{"formula": "barium manganese iron oxide (Ba3Mn2Fe2O8)", "sg": "No. 81", "xc": "DFT (r2SCAN)", "calculated VBM–CBM gap [eV]": 1.54}
{"formula": "magnesium aluminum sulfide (MgAl2S4)", "sg": "No. 122", "xc": "DFT (r2SCAN)", "calculated VBM–CBM gap [eV]": 2.95, "experimental value": "MgAl2S4 (Pnma): band gap 4.14 eV (single crystal, 300 K, optical energy gap)"}
{"formula": "Ba2Be2SnO6", "sg": "R-3m", "xc": "DFT (r2SCAN)", "calculated VBM–CBM gap [eV]": 3.70}
{"formula": "ordered LiMg0.75Hg0.25As", "sg": "No. 215", "xc": "hybrid DFT (HSE06)", "calculated VBM–CBM gap [eV]": 1.41}
{"formula": "PtIBr", "sg": "No. 148", "xc": "hybrid DFT (HSE06)", "calculated VBM–CBM gap [eV]": 2.26}
{"formula": "Sr2TeBr2", "sg": "No. 164", "xc": "hybrid DFT (HSE06)", "calculated VBM–CBM gap [eV]": 3.75}
{"formula": "TlSrPbTaO6", "sg": "P21", "xc": "hybrid DFT (HSE06)", "calculated VBM–CBM gap [eV]": 3.22}
{"formula": "BiTeBr", "sg": "No. 156", "xc": "hybrid DFT (HSE06)", "calculated VBM–CBM gap [eV]": 1.66, "experimental value": "band gap 0.6 eV (polar trigonal layered, optical spectroscopy)"}